Computed values

Task: estimate the LDA result for InSbS3 (C2/m) (+1% biaxial strain in the (100) plane, other dimensions held).
Answer: calculated band gap 0.9 eV

Q: What does rVV10 give for WPd3Cu2 (P4/mmm)?
A: The density of states within about 0.2 eV of the Fermi level is 0.628 states/eV per atom.

Task: estimate the PET-OMAD-S (machine-learned potential) result for BePb4S5 (Immm).
Answer: volume 23 Å³/atom

Task: estimate the SCAN result for ZrRuAl2 (F-43m).
Answer: mean electron effective mass 0.27 m_e

Q: What does r2SCAN+D3(BJ)-ATM give for tetragonal perovskite potassium metaniobate (+2% uniaxial strain along [001]) (remark: without LO-TO splitting)?
A: The highest zone-center phonon frequency is 645 cm-1.
When unstrained KNbO3 (orthorhombic perovskite, Amm2) is measured, the highest zone-centre phonon is 601 cm⁻¹ (ceramic, Raman).

Task: estimate the LDA result for TiRh7 (Fm-3m) (+3% biaxial strain in the (001) plane, other dimensions held).
Answer: calculated band gap 0.0 eV

Q: What does HSE06 give for Hf2V2C3N (Pmmm) (on the lattice of Hf2Ta2C3N)?
A: The density of states within about 0.2 eV of the Fermi level is 0.283 states/eV per atom.

Task: estimate the r2SCAN+D3(BJ) result for zirconium disulphide (ZrS2) (P6_3mc) (+2% uniaxial strain along [11-20]) (remark: without LO-TO splitting).
Answer: highest zone-center phonon frequency 347 cm-1
Measurements on unstrained ZrS2 (P-3m1) find a highest zone-centre phonon of 335 cm⁻¹ (Raman at room temperature).

Q: What does HSE06 give for Al4As3Bi (P-43m) (on the lattice of Ga4As3Bi)?
A: The lowest optical phonon at the zone centre (negative if imaginary) is 73.95 cm⁻¹.

Q: What does PBEsol give for Ti3Ru3IrRh2Al3 (Imm2)?
A: The transverse speed of sound in a polycrystal is 3.753 km/s and the elastic Debye temperature is 519.4 K.

Task: estimate the HSE12 result for RhCu7 (P4/mmm).
Answer: volume 12 Å³/atom

Task: estimate the PBEsol result for K3Ta2NbO9 (Cmmm).
Answer: mean electron effective mass 0.39 m_e

Q: What does PBEsol give for Cd2BiSbO6 (R-3) (remark: without LO-TO splitting)?
A: The highest zone-center phonon frequency is 655 cm-1.

Q: What does r2SCAN give for Ta3Nb4 (I4/mmm) (-0.75% biaxial strain in the (110) plane)?
A: The density of states within about 0.2 eV of the Fermi level is 1.417 states/eV per atom, the energy relative to the unstrained cell is 1.570 meV/atom and the mean in-plane stress, positive in tension is -1.871 GPa.

Q: What does PBEsol give for Ca2SSe (R-3m) (+1.5% biaxial strain in the (0001) plane, other dimensions held) (remark: without LO-TO splitting)?
A: The highest zone-center phonon frequency is 256 cm-1.

Task: estimate the HSE06 result for Ag2SiSe3 (P21/c) (-3.6% uniaxial strain along [010], other dimensions held) (remark: without LO-TO splitting).
Answer: highest zone-center phonon frequency 478 cm-1